Q: What does EAM (force field) give for Ti3Cu2Al3 in P3m1, No. 156?
A: The C11 is 42.53 GPa, the C12 is 124.0 GPa, the C13 is 46.21 GPa, the C33 is 143.0 GPa and the C44 is -11.42 GPa.

Task: estimate the DFT-r2SCAN result for ZrO2 in Pbca, No. 61 (remark: without LO-TO splitting).
Answer: ω_max(Γ) 791 1/cm
Experiment gives ZrO2 (monoclinic, P21/c) a highest zone-centre phonon of 753 cm⁻¹ (powder, Raman spectroscopy).

Task: estimate the DFT-HSE06 result for TiSn3S5Se3 in R3m, No. 160.
Answer: formation energy from the elements -0.60 eV per atom

Q: What does DFT-r2SCAN give for Ti4AsInN2 in P-6m2 (on the lattice of Ti4AuInN2)?
A: The mean density of states in a window of roughly ±0.2 eV centred on EF is 0.585 states/eV per atom.